- PtPd2Cd (C2/m): PET-MAD-S 1.6 (machine-learned potential) atomic volume 16 Å3/atom
- Li5F3Cl2 (R-3m), under 6 GPa: r²SCAN atomic volume 10 Å3/atom
- Sn8S7Se (P2/m): PBEsol atomic volume 24 Å3/atom
- CdGeSeTe (R3m): MACE-MPA-0 (machine-learned potential) atomic volume 27 Å3/atom
- La2CoSnO6 (P4/mmm), at 3 GPa: PBEsol atomic volume 12 Å3/atom
- trigonal BaSi2 (P-3m1): PBE atomic volume 26 Å3/atom [lab value: volume 25.20 Å³/atom (diffraction)]
- CuCrO2 (C2/m), +1% biaxial strain in the (001) plane: PBEsol atomic volume 11 Å3/atom [lab value: unstrained CuCrO2 (R-3m): volume 10.91 Å³/atom (diffraction)]
- FeCo9 (P-6m2), under 3 GPa: MACE-MPA-0 (machine-learned potential) atomic volume 11 Å3/atom
- Pt, under 8 GPa: PBEsol atomic volume 15 Å3/atom [lab value: Pt (Fm-3m) at ambient pressure: volume 15.08 Å³/atom (diffraction)]
- tetragonal GeS2 (I-42d): r²SCAN+D3(BJ) atomic volume 23 Å3/atom [lab value: volume 22.88 Å³/atom (diffraction)]
- TaNiGeSi (Pm): PBE atomic volume 15 Å3/atom
- Ta4NbC5 (R-3m): SevenNet-0 (machine-learned potential) atomic volume 11 Å3/atom
- Ba3SrSn4O12 (Pmm2), -2.4% uniaxial strain along [100]: PBEsol atomic volume 14 Å3/atom
- TiMoAl4 (Amm2): LDA atomic volume 15 Å3/atom
- tetragonal LiInO2, -1.5% isotropic strain within the (001) plane: PBEsol atomic volume 11 Å3/atom
- MnRuCo2Pb2 (P-3m1), +0.75% [1-100] uniaxial strain: PET-OMat-S (machine-learned potential) atomic volume 16 Å3/atom
- rutile-type RhO2: MACE-MPA-0 (machine-learned potential) atomic volume 11 Å3/atom
- CoAg (P-6m2), -3.6% [1-100] uniaxial strain: PBEsol atomic volume 14 Å3/atom
- NiAs-type BaO (P63/mmc), +1% biaxial strain in the (0001) plane: PBE+SOC atomic volume 21 Å3/atom
- FeBi (Cmcm): PBE (remark: not the ground state) atomic volume 21 Å3/atom
- SiSn (Cm), +0.75% isotropic strain within the (001) plane: GFN1-xTB (tight binding) atomic volume 27 Å3/atom
- SnGeSi2O8 (P1), +2.4% isotropic strain within the (001) plane: rigid-ion Morse (force field) atomic volume 18 Å3/atom
- Sr3LaTa3O12 (R3m): AM05 atomic volume 13 Å3/atom
- TaVRu2 (P4/mmm): PBEsol atomic volume 14 Å3/atom
- rutile TiO2 (P42/mnm), -2% [100] uniaxial strain: PBEsol atomic volume 10 Å3/atom [lab value: unstrained TiO2 (P42/mnm): volume 10.38 Å³/atom (diffraction)]
- RuPtNi2Al8 (C2): PBE atomic volume 15 Å3/atom
- HfZrW2S8 (C2/m): r²SCAN atomic volume 20 Å3/atom
- Zn3InGaO6 (R3m), +1% [0001] uniaxial strain: PBE atomic volume 12 Å3/atom
- Sn2Mo2Se7Te (Pm): PBE+D3(BJ) atomic volume 24 Å3/atom
- NiAs-type AlP (P63/mmc), +0.5% isotropic strain within the (0001) plane: LDA atomic volume 16 Å3/atom
- rhombohedral KNbO3 (R3m): PBEsol atomic volume 13 Å3/atom [lab value: KNbO3 (P4mm): volume 12.98 Å³/atom (diffraction)]
- Pt2GeSi2 (I4/mmm): PBEsol atomic volume 16 Å3/atom